Zn2Ga2S2Se3 (P-3m1) by PET-MAD-S 1.6+D3(BJ) (machine-learned potential) => bulk modulus B 45 GPa
Co3Si (Pm-3m), spins alternating (111) planes by PBEsol => calculated energy gap 0.00 eV; vs experimental value: Co3Si (phase not stated): band gap = 0 eV (metallic, no gap)
KBaP (F-43m), +1.2% biaxial strain in the (110) plane by DD-r2SCANH => calculated energy gap 2.14 eV
PrSCl (P4/nmm), +2.4% shear strain between [110] and [001] by PBEsol (remark: doubtful) => E(ε) − E(0) 1.231 meV atom⁻¹
cadmium mercury telluride (Cd<sub>3</sub>HgTe<sub>4</sub>) (Pm-3m) by LDA => average volume per atom 26.6 Å3/atom
CrOF<sub>2</sub> (P4/mmm) by r2SCAN+SOC (remark: not the ground state) => DOS near E<sub>F</sub> (about ±0.2 eV) 0.149 states/eV per atom, highest spin moment of any atom 2.181 μ_B, max. abs. orbital moment on a single atom 0.030 μ_B
C<sub>10</sub>H<sub>10</sub>Cl<sub>2</sub>HgN<sub>6</sub>O<sub>2</sub> (P-1) by r2SCAN+D3(BJ) => lattice parameter a 3.765 Å, unit-cell edge length b 6.337 Å, c lattice constant 14.58 Å, D<sub>calc</sub> 2.546 g/cc, nearest-neighbor distance averaged over all atoms 1.272 Å, smallest first-neighbour distance of hydrogen 1.010 Å; vs experimental value: a = 3.845, b = 6.417, c = 14.854 Å (single crystal, 298 K, single-crystal X-ray diffraction, on the paper's own axes)
Ta-Ti-Mn-In compound Ta<sub>3</sub>TiMn<sub>8</sub>In<sub>4</sub> (Pm-3m) by PBEsol => D<sub>calc</sub> 10.78 g/cc, nearest-neighbor distance averaged over all atoms 2.651 Å, lattice parameter a 6.122 Å, average nearest-neighbor distance at the 8-coordinate In site 2.651 Å
titanium ruthenium nickel boride (Ti<sub>2</sub>Ru<sub>4</sub>Ni<sub>2</sub>B) (I4/mmm) by BEEF-vdW => average volume per atom 12.9 Å3/atom
NiCuAl2 (Cmme), on the lattice of IrCuAl2 by r²SCAN => nearest-neighbor distance averaged over all atoms 2.552 Å, average nearest-neighbor distance at the 14-coordinate Ni site 2.766 Å
Cd5S4Se (R3m) by PBEsol => hole effective mass (harmonic mean over directions) 0.292 m₀
Ag<sub>5</sub>HCl<sub>4</sub> (I4/mmm) by r²SCAN => conduction-band effective mass 0.32 m₀